Computed values

crystal; symmetry; system; experimental value; functional; remark; result
Ag3Ga; Pm-3m, No. 221; silicon atom occupying a gallium lattice site (Si_Ga), 1-in-8 replacement; -; MACE-MPA-0 (machine-learned potential); -; ΔE_sub 0.85 eV
TiTaGe2Si2; F222; -; -; DFT (r2SCAN); -; density of states within about 0.4 eV of the Fermi energy 0.274 states/eV per atom
In2PAs; I-42d; -; -; PET-OMAD-S (machine-learned potential); -; lowest optical phonon frequency at Γ (imaginary shown as negative) 56.72 1/cm
Nb3CN2; P-6m2, No. 187; (11-20) surface, 7.5 Å slab; -; r²SCAN+D3(BJ); doubtful: it includes the strain energy of another functional's geometry; surface energy per unit area 3.40 J/m²
GST124; -; neutral antisite tellurium on the antimony sublattice (Te_Sb) (site 2 of 2) in a sheet, relative to the pure elements, supercell of 28 atoms; -; DFT (r2SCAN); doubtful: it includes the strain energy of another functional's geometry; formation enthalpy 0.98 eV
VSnS2Se2; C2/m, No. 12; -; -; DFT-PBE; -; "density of states within about 0.2 eV of the Fermi energy 0.556 states/eV per atom; spin polarization near the Fermi level 48.16 %; maximum local spin moment 0.862 μB"
CoNiSi2; Pmc21, No. 26; (010) surface, 17.3 Å slab; -; DFT-PBEsol; -; theoretical band gap 0.00 eV
CsGeBrCl2; Cm, No. 8; -; -; DFT (r2SCAN); -; "mass per unit volume 3.520 g/cm3; mean NN distance 2.705 Å; unit-cell parameter a 7.769 Å; lattice parameter b 7.703 Å; length of lattice vector c 5.619 Å; ∠(a, c) of the conventional cell 91.05 °"
MoN; P3m1; neutral Mo vacancy, 36-atom cell; -; DFT (LDA); -; density of states within about 0.4 eV of the Fermi energy 0.445 states/eV per atom
CuZnAsBr; R3m; sheet, 1 layer; -; DFT-PBEsol; doubtful; work function 4.98 eV
In3GaP2As2; Pm, No. 6; neutral arsenic monovacancy (V_As) (next to 1 Ga and 3 In), 32-atom simulation cell; -; DFT-PBE; -; "theoretical largest energy gap near the Fermi level 0.492 eV; theoretical occupied-unoccupied gap 0.000 eV"
wurtzite indium nitride; -; carbon atom occupying a nitrogen lattice site (C_N), 1-in-18 replacement; -; DFT-PBE; -; "unit-cell parameter a 3.583 Å; length of lattice vector c 5.817 Å; average of the 4 shortest interatomic distances from the doping site 2.190 Å; lattice volume change on a per-atom basis 0.472 %"
IrCoNiAl3; P4mm, No. 99; neutral antisite iridium on the cobalt sublattice (Ir_Co), 24-atom simulation cell; -; DFT-PBEsol; -; "mean radial displacement of the defect's first coordination shell (positive outward) 0.033 Å; maximum atomic displacement in the host lattice 0.062 Å"
Cu2InGaO4; P-3m1, No. 164; neutral indium monovacancy (V_In), 32-atom simulation cell; -; DFT-PBE; -; "total magnetization of the cell 3 μB; maximum local spin moment 0.217 μB"
Ta2VC3; Immm, No. 71; -; -; DFT-PBEsol; -; density of states within about 0.2 eV of the Fermi energy 0.423 states/eV per atom
PbCdSSe; R3m, No. 160; (11-20) surface, 4.0 Å slab; -; DFT (r2SCAN); -; "mean NN distance 2.594 Å; separation of the film's two opposite outermost atomic planes 2.199 Å; separation of the closest pair of atoms 2.532 Å"
Ti; -; (001) film, about 12 Å thick, with Fe for the outermost Ti; -; DFT (LDA); -; "density of states within about 0.2 eV of the Fermi energy 1.877 states/eV per atom; spin polarization near the Fermi level -49.79 %; maximum local spin moment 2.226 μB"
zinc selenide; -; (110) surface slab, approximately 10 Å thick, with S on the outermost Se sites; -; DFT-PBEsol; -; "mean NN distance 2.343 Å; thickness between the outermost atoms 7.928 Å; nearest-neighbour separation between a substitutional atom and the host film 2.280 Å"
TaWMo; I4mm, No. 107; (110) surface, 11.2 Å slab; -; DFT-PBE; -; density of states within about 0.2 eV of the Fermi energy 0.711 states/eV per atom
In2NAs; P3m1, No. 156; cadmium atom occupying an indium lattice site (Cd_In) (4-fold site), 5.56% Cd-doped; -; DFT-PBE; -; density of states within about 0.4 eV of the Fermi energy 0.204 states/eV per atom
Hf2SiGeO8; P-1, No. 2; -; -; MACE-MPA-0+D3(BJ) (machine-learned potential); -; "S-wave velocity of the polycrystalline material 3.847 km/s; θ_D^el 584.0 K"
TiNiSi2; P4/mmm, No. 123; -; -; DFT-PBE; -; density of states within about 0.4 eV of the Fermi energy 0.498 states/eV per atom
CdHgTe2; P3m1, No. 156; (11-20) surface, 4.6 Å slab; -; DFT-PBEsol; -; surface energy per unit area 0.18 J/m²
hexagonal zinc telluride; P63mc, No. 186; (10-10) surface, 14.8 Å slab; ZnTe (P63mc): band gap 2.3 eV (nanostructure, micro-photoluminescence of single nanowires at room temperature); HSE06@PBE; -; theoretical direct band gap 2.476 eV
wurtzite boron nitride; -; carbon atom occupying a nitrogen lattice site (C_N), 1-in-18 replacement; -; PW91; doubtful: it includes the strain energy of another functional's geometry; ΔE_sub 4.23 eV
rock-salt MgS; Fm-3m; -; -; DFT (LDA); -; "hole effective mass (harmonic mean over directions) 0.476 m_0; highest zone-center phonon frequency of the computed cell 319.1 1/cm"
Al2PAs; Pm; -; -; DFT-PBE; -; "theoretical largest energy gap near the Fermi level 1.392 eV; theoretical occupied-unoccupied gap 1.392 eV"
gallium selenide; -; 2D form; -; HSE06@PBE; -; E_vac − E_CBM 3.24 eV
ε-iron monosilicide; P213, No. 198; (001) surface, 6.7 Å slab; -; DFT-PBE; doubtful; surface energy per unit area 2.37 J/m²
Nb2CO; P-6m2, No. 187; neutral interstitial boron atom (B_i), relative to the pure elements, supercell of 36 atoms; -; MACE-MPA-0 (machine-learned potential); -; formation enthalpy -0.26 eV
GeSb2S4; R3m, No. 160; lead atom occupying an antimony lattice site (Pb_Sb) (site 1 of 2), 1-in-8 replacement; -; AM05; doubtful: it includes the strain energy of another functional's geometry; ΔE_sub -0.44 eV
WMoS3Se; Pm, No. 6; 2D form, 1 ML; -; PBE+D3(BJ); -; theoretical band gap 1.78 eV